{"compound": "N2O2Si2Sr", "space_group": "P21", "method": "PBE", "density [g/cm³]": 3.62, "energy above competing phases [meV/atom]": -16, "cohesive energy [eV/atom]": 5.99, "lab value": "N2O2Si2Sr (P1): density = 3.77 g/cm³ (Eu2+-activated phosphor)"}
{"compound": "Co3Be2Si", "space_group": "P-3m1", "method": "PBEsol", "net moment [μB per atom]": 0.00}
{"compound": "GdHg3In4", "space_group": "I4/mmm", "method": "r2SCAN", "largest atomic moment [μB]": 7.24, "magnetisation [T]": 0.00, "size of the spin polarisation at Fermi level [%]": 0.0, "lead of parallel spins over the best other order [meV per magnetic atom]": -12}
{"compound": "V3S", "space_group": "I-42m", "method": "r2SCAN", "net moment [μB per atom]": 0.00}
{"compound": "I4PtRb2", "space_group": "P4/mmm", "method": "HSE06", "energy of formation [eV per atom]": -1.09}
{"compound": "F6MgPdTl2", "space_group": "I4/m", "method": "r2SCAN+rVV10", "net moment [μB per atom]": 0.00}
{"compound": "Cs3MoO3", "space_group": "P-1", "method": "r2SCAN", "volume [Å³ per atom]": 26.3}
{"compound": "GePdS", "space_group": "P213", "method": "r2SCAN+rVV10", "bulk modulus [GPa]": 125}
{"compound": "PbGeO3", "space_group": "R-3", "method": "DD-r2SCANH with spin-orbit coupling", "excess of the least direct gap over the band gap by DD-r2SCANH [eV]": 0.26}
{"compound": "hexagonal CoMnSi", "method": "r2SCAN", "largest atomic moment [μB]": 3.28, "magnetisation [T]": 0.00, "size of the spin polarisation at Fermi level [%]": 0.0, "lead of parallel spins over the best other order [meV per magnetic atom]": -23, "lab value": "CoMnSi (TiNiSi type, Pnma): ordered moment = 3 μB (for Mn, approximate)"}
{"compound": "elpasolite K2LiGaF6", "space_group": "Fm-3m", "method": "PBE", "volume [Å³ per atom]": 13.3}
{"compound": "Fe4O7Rb2", "space_group": "P-31m", "method": "r2SCAN", "volume [Å³ per atom]": 12.7}
{"compound": "CrCu2ZnGa2", "space_group": "P4/mmm", "method": "r2SCAN", "shear modulus [GPa]": 28, "Young's modulus [GPa]": 77}
{"compound": "Mn3O6Re", "space_group": "P21/c", "method": "r2SCAN+U", "volume [Å³ per atom]": 11.0}
{"compound": "AlBN2", "space_group": "Pna21", "method": "HSE06", "volume [Å³ per atom]": 7.9}
{"compound": "CoMnO2", "space_group": "Fd-3m", "method": "r2SCAN+U", "density [g/cm³]": 5.89, "energy above competing phases [meV/atom]": 12}
{"compound": "EuP2Pd2", "space_group": "I4/mmm", "method": "r2SCAN", "calculated band gap [eV]": 0.00}
{"compound": "AlCa3Na3P4", "space_group": "P63mc", "method": "r2SCAN", "volume [Å³ per atom]": 23.2, "lab value": "volume = 23.24 Å³/atom (200 K, diffraction)"}
{"compound": "CCr3P", "space_group": "Cmcm", "system": "spin polarization neglected", "method": "r2SCAN", "energy of formation [eV per atom]": -0.09}
{"compound": "Fe3IrP8", "space_group": "P2/m", "method": "r2SCAN", "remark": "the magnetic order is undecided", "largest atomic moment [μB]": 0.60, "magnetisation [T]": 0.07, "size of the spin polarisation at Fermi level [%]": 52, "lead of parallel spins over the best other order [meV per magnetic atom]": 0.0}
{"compound": "CoF6Ge", "space_group": "R-3", "method": "r2SCAN+U", "net moment [μB per atom]": 0.00}
{"compound": "Cs2HfS2Se", "space_group": "Cmcm", "method": "r2SCAN", "volume [Å³ per atom]": 34.6}
{"compound": "Dy2S2Se", "space_group": "Immm", "method": "r2SCAN+rVV10", "volume [Å³ per atom]": 27.1}
{"compound": "FeGe2Ru4Zr", "space_group": "I41/amd", "method": "r2SCAN+rVV10", "largest atomic moment [μB]": 3.25, "magnetisation [T]": 0.42, "size of the spin polarisation at Fermi level [%]": 77, "lead of parallel spins over the best other order [meV per magnetic atom]": 74}